According to DFT (r2SCAN), B6N5As [#8] has an E_form of -0.6 eV/atom.

According to DFT (PBE), ordered Hf0.25Zr0.25Ti0.5O2 [#82] ((001) plane strained biaxially by +1.5%) has an E_strained − E_unstrained of 6.267 meV/atom and a mean in-plane stress (negative in compression) of 6.298 GPa.

At the AM05 level, Cu3N (copper nitride) [#221] shows a lowest zone-centre optic mode frequency (negative when imaginary) of 72.40 cm^-1.

According to MACE-MPA-0 (machine-learned potential), intermetallic CoNi2Cu [#99] ((001) plane strained biaxially by -2%) has an E_strained − E_unstrained of 7.311 meV/atom and a mean in-plane stress (negative in compression) of -5.506 GPa.

According to DFT (PBEsol), Nb4VC2N3 [#8] has an E_form of -1.0 eV/atom.

According to DFT (PBE), Cu4TiS4 (copper titanium sulfide) [#121] ((001) plane strained biaxially by -3%) has a calculated VBM–CBM gap of 1.4 eV.

According to r²SCAN+D3(BJ), TiBr4 (titanium bromide) [#15] ((001) plane strained biaxially by -1.2%) has a calculated lowest direct band-gap energy E_dir of 2.002 eV.

According to HSEsol, cubic CsMnF3 has a maximum spin magnetic moment on a single atom of 4.612 μB. When CsMnF3 (Pm-3m) is measured, the ordered moment is 4.77 μB (for Mn, 10 K, neutron powder diffraction).